Simulation summary

PET-OMat-S (machine-learned potential) gives Ta2NbRh (P4/mmm, tetragonal) an atomic volume of 17.1 Å^3/atom.

PET-MAD-S 1.6 (machine-learned potential) gives TiZr3Cu2 (P4mm) an atomic volume of 18.2 Å^3/atom.

r2SCAN+D3(BJ) gives CdI2-type SnSe2 (+2.25% uniaxial strain along [1-100]) an atomic volume of 26.6 Å^3/atom. Measurements on unstrained SnSe2 (P-3m1) find a volume of 25.74 Å³/atom (diffraction).

HISS gives Ti2Li (I4/mmm, tetragonal) an atomic volume of 18.6 Å^3/atom.

MS0 predicts that H4PbNCl3 (R3) has an atomic volume of 19.5 Å^3/atom.

PET-OMat-S (machine-learned potential) gives ordered MgScMo0.5W0.5O4 (C2/m, monoclinic) (-1.5% uniaxial strain along [010]) (remark: not the ground state; doubtful: it relaxed to a cell whose proportions differ from the given one's by over 8%) an atomic volume of 12.5 Å^3/atom.

LDA gives LaScNi2Sn2 (P-3m1, trigonal) an atomic volume of 19.8 Å^3/atom.

PBEsol gives PtCd3 (Pmmm, orthorhombic) an atomic volume of 18.2 Å^3/atom.

WC gives ScCdNi4 (F-43m, cubic) an atomic volume of 13.0 Å^3/atom.

PET-MAD-S 1.6 (machine-learned potential) predicts that Mg2Cd2STe3 (Cm) (-3.6% biaxial strain in the (001) plane) has an atomic volume of 30.5 Å^3/atom.

HSE06 gives ordered AgBTeS0.5Se0.5 (C2, monoclinic) an atomic volume of 20.6 Å^3/atom.

r2SCAN-L predicts that Hf3TaC4 (Pmmm, orthorhombic) has an atomic volume of 12.1 Å^3/atom.